First-principles data

formula; space group; system; functional; remark; result; experiment
Mn3Ge; P6_3/mmc; (0001) surface plane, 6.2 Å thick; DFT (PBEsol); doubtful; surface energy 1.92 J/m2; -
2H-SnS2; P-3m1; -; PBE+D3(BJ); -; mean electron mass 0.39 m_e; -
Bi3SbTe6; -; nanosheet; DFT (r2SCAN); -; "computed widest gap near the Fermi level 1.103 eV; computed gap between filled and empty levels 1.103 eV"; -
rutile GeO2; -; -; PBE+D3(BJ); -; "computed widest gap near the Fermi level 1.216 eV; computed gap between filled and empty levels 1.216 eV"; band gap = 4.68 eV (rutile, 10 K, optical absorption)
WSSe; R3m; nanosheet, 4-layer-thick film; PBE+D3(BJ); -; cleavage energy 0.69 J/m2; -
Co2GeSi; P2_1; (001) surface plane, 4.5 Å thick; DFT (LDA); doubtful: it includes the strain energy of another functional's geometry; surface energy 2.30 J/m2; -
Ga2O3; -; slab model of the (100) surface, slab thickness of about 12 Å; DFT (PBEsol); -; "lattice constant a 3.050 Å; lattice constant b 5.814 Å; mean distance to the nearest neighbour 1.869 Å; height between the outermost atoms 10.08 Å"; -
rock-salt LaTe; Fm-3m; (001) surface, 19.5 Å film; PBE+SOC; -; density of states within about 0.2 eV of the Fermi level 0.767 states/eV per atom; -
HfZrBr8; P2; -; MACE-MPA-0+D3(BJ) (machine-learned potential); -; energy of formation -1.72 eV/atom; -
rutile HfO2; P42/mnm; (001) surface, 8.1 Å film; MACE-MPA-0 (machine-learned potential); -; surface energy 2.04 J/m2; -
LiIr3; Imm2; (100) surface plane, 8.0 Å thick; DFT (PBEsol); -; surface energy 2.89 J/m2; -
TaC; F-43m; (110) surface, 3.4 Å film; r2SCAN+SOC; -; computed band gap 0.00 eV; -
Ta2AsP; Imm2; germanium-on-phosphorus substitution (GeP), substitution level 1/9; DFT (r2SCAN); doubtful: the average over energy may be far from the value at the Fermi level itself, and can even change the other way; density of states within about 0.4 eV of the Fermi level 0.198 states/eV per atom; -
InGa3B2P6; P3m1; neutral P vacancy (site 5 of 6), 36-atom cell; DFT (r2SCAN); doubtful: the moment doesn't fit the electron count, so bands are partly filled on this k-mesh; "net spin moment of the cell 1.249 μB; largest spin moment on one atom 0.073 μB"; -
Mg4ZnO5; R-3m; neutral zinc vacancy defect (VZn), 40-site supercell; DFT (r2SCAN); -; "net spin moment of the cell 2 μB; largest spin moment on one atom 0.218 μB"; -
GaAl4Sb5; Imm2; (100) surface plane, 4.3 Å thick; DFT (PBEsol); -; ionization energy 5.09 eV; -
LiLaBi2; P4/nmm; (100) surface, 9.1 Å film; PBEsol+D3(BJ); -; work function 3.78 eV; -
HfSnS2Se2; P2/m; nanosheet, 2-layer-thick film; r2SCAN+rVV10; -; electron affinity 6.29 eV; -
half-Heusler ZrCoBi; -; (110) surface plane, 8.7 Å thick; DFT (PBEsol); -; "mean distance to the nearest neighbour 2.527 Å; distance between the film's outermost nuclei 7.034 Å; shortest distance between two atoms 2.387 Å"; -
Cu2GaAlO4; Pnnm; (001) surface plane, 5.8 Å thick; DFT (PBEsol); -; computed band gap 1.15 eV; bulk CuAl0.5Ga0.5O2 (alloy, R-3m): band gap = 2.84 eV (optical absorption)
GaAlO3; R-3; -; DFT (PBEsol); -; computed band gap 4.03 eV; GaAlO3 (alloy, R-3c): band gap = 6.45 eV (film, XPS energy-loss onset)
CoNiO4; P2/m; nanosheet, 3-layer-thick film; hybrid DFT (HSE06); -; largest spin moment on one atom 1.050 μB; -
Zn4Se2STe; Pm; -; Stillinger-Weber (force field); -; volume 23.6 Å³/atom; -
GaAl2PAs2; Imm2; (010) surface plane, 12.0 Å thick; AM05; -; electron affinity 4.01 eV; -